First-principles data

H₃NaNi (Pm3̄m)
functional: HSE
sizes of the largest moments within atomic spheres (Ni): 1.14 μB

LiNi₂O₁₀P₃ (P2₁/m)
functional: HSE
sizes of the largest moments within atomic spheres (Ni): 1.75 μB

K2Ni3F8 (C2/m)
functional: HSE
sizes of the largest moments within atomic spheres (Ni): 1.76 μB

Ba2MnMoO6 (R-3m)
functional: HSE
sizes of the largest moments within atomic spheres (Mn): 4.03 μB
observed: Ba2MnMoO6 (Fm-3m): ordered moment 3.87 μB (for Mn, 1.5 K, neutron powder diffraction)

Ag₃Cl₈Rh (C222)
functional: HSE
sizes of the largest moments within atomic spheres (Ag): 0.39 μB
sizes of the largest moments within atomic spheres (Cl): 0.16 μB

CoF₈Sb₂ (C2/m)
functional: HSE
sizes of the largest moments within atomic spheres (Co): 2.63 μB

Ba₂O₆WZr (I4/mmm)
functional: HSE
sizes of the largest moments within atomic spheres (W): 0.83 μB

Br₂Cs₂I₄Nb (I4/mmm)
functional: HSE
sizes of the largest moments within atomic spheres (Nb): 0.68 μB